DFT results

Calculations on Ca6In2O [Fm-3m, no. 225] with r2SCAN+D3(BJ)-ATM yield a volume of 26.9 Å3/atom.
Calculations on L12 TiRh3 (+3.6% isotropic strain within the (110) plane) with GGA-PBEsol (remark: doubtful: the k-mesh, or the interpolation on it, may be too coarse) yield a DOS within ~0.2 eV of EF of 1.024 states/eV per atom.
Calculations on LiSc2BiO6 [R3, no. 146] (-1.5% isotropic strain within the (0001) plane) with GGA-PBEsol yield a volume of 11.7 Å3/atom.
Calculations on CS14 [R-3m, no. 166] (under 1.5 GPa) with LDA (remark: without LO-TO splitting) yield an ω_max(Γ) of 1530 cm^-1.
Experiment gives unstrained In2S3 (R-3c) a volume of 21.83 Å³/atom (diffraction). Calculations on epsilon-indium sulfide (ε_[11-20] = +0.5%, uniaxial) with HSE yield a volume of 22.1 Å3/atom.
With MS0, we obtain for GaAlBP3 [Cm, no. 8] (in the GaAlBAs3 lattice) an orientationally averaged effective hole mass (harmonic average) of 0.290 mₑ.
With PET-OMat-S (machine-learned potential), we obtain for Nb6MnMg [Pm-3] (remark: without LO-TO splitting) an ω_max(Γ) of 321 cm^-1.
Calculations on Sc3VCo4 [R-3m, no. 166] with SevenNet-0 (machine-learned potential) yield a C44 of 31.81 GPa, a νH of 0.398, a polycrystalline longitudinal sound velocity of 5.670 km s⁻¹, a polycrystalline shear wave velocity of 2.337 km s⁻¹ and an elastic Debye temperature θD of 323.4 K.